Computed values

Crystal, Symmetry, Case, Method, Remark, Result, observed
Sb2AsTe, P2/m, P2/m order with 67% unlike pairs, mTASK, -, DOS near EF (about ±0.4 eV) 0.476 states/eV per atom, -
ordered TiP0.5Sb0.5, P6_3/mmc, +1% uniaxial strain along [11-20], PET-OMat-S (machine-learned potential), -, volume per atom 18.2 Å3/atom, -
Ba2AlSbO6, Fm-3m, -, GGA-PBEsol, -, bulk modulus B 162 GPa, -
TiNbAu8Ag2, P4/mmm, -, PET-OMat-S (machine-learned potential), without LO-TO splitting, highest phonon wavenumber at q = 0 (without LO–TO splitting) 228 cm^-1, -
Pt2NiSi3, R3m, -, GGA-PBEsol, -, volume per atom 15.2 Å3/atom, -
Pb2MgSn2Se5, R-3m, on the lattice of Pb2MgSn2S5, r²SCAN, -, "mean nearest-neighbour (NN) spacing 2.855 Å; ⟨dNN⟩ (Se site, 6-fold coordination) 2.891 Å", -
Fe5RhPd2, I4/mmm, -, MACE-MPA-0 (machine-learned potential), -, bulk modulus B 169 GPa, -
CoNiAl2, Fm-3m, -, GGA-PBEsol, -, magnetic moment 0.08 μB/atom, -
B2 FeCo, Pm-3m, -, r²SCAN+rVV10, -, DOS near EF (about ±0.4 eV) 0.426 states/eV per atom; spin polarization near EF -37.93 %; largest atomic spin magnetic moment 3.089 μ_B, "ordered moment 3 μB (B2, for Fe, ordered alloy, approximate value, polarised neutron diffraction)"
C6H3I2NO3, P-1, -, GW (G0W0@HSE06), -, calculated direct band gap 4.733 eV, -
K2CdSnI6, R3, "+2% biaxial strain in the (0001) plane, other dimensions held", HSE06, -, electron effective mass m* 0.36 mₑ, -
KLuTe2, P6_3/mmc, -, BEEF-vdW, -, lowest zone-center optical phonon frequency (negative if imaginary) 21.55 cm^-1, -
Sr2TeCl2, R-3m, -, rev-vdW-DF2, without LO-TO splitting, highest phonon wavenumber at q = 0 (without LO–TO splitting) 189 cm^-1, -
Ag3AsO4 (silver orthoarsenate), P-43n, "-3% biaxial strain in the (001) plane, other dimensions held", HSE06, doubtful, calculated bandgap 1.11 eV, unstrained Ag3AsO4 (P-43n): band gap 1.6 eV (powder)
ordered Cd0.5Zn0.5Te, R3m, -2% biaxial strain in the (0001) plane, HSE06@PBE, -, calculated bandgap 1.59 eV, -
ordered Mg0.5Cd0.5, Pmma, -, GGA-PBEsol, -, transverse sound velocity vt of the polycrystalline aggregate 1.996 km s⁻¹; ΘD (elastic) 242.9 K, -
GeF4 (tetrafluorogermane), I-43m, at 2 GPa, M11, -, calculated direct band gap 13.95 eV, -
ZnBe2S3, Cc, -, WC, -, calculated bandgap 2.96 eV, -
SrPbCo4C4, I422, -, r²SCAN, -, E_f 0.44 eV per atom, -
Zn2CdHg4STe6, Cm, -, HSE06, -, calculated bandgap 0.62 eV, -
delafossite silver aluminium oxide, R-3m, +1.5% uniaxial strain along [11-20], WC, -, calculated direct band gap 2.905 eV, -
Rh4CuAl5, P4/mmm, +2.4% biaxial strain in the (001) plane, GGA-PBEsol, doubtful, DOS near EF (about ±0.2 eV) 0.356 states/eV per atom, -
CaPdO3, P6_3/mmc, -, DD-r²SCANH, -, calculated bandgap 3.33 eV, -
HfTiAg, I4mm, -, MS-PBEl, -, DOS near EF (about ±0.2 eV) 0.440 states/eV per atom; ⟨vF⟩ 4.186 10⁵ m/s, -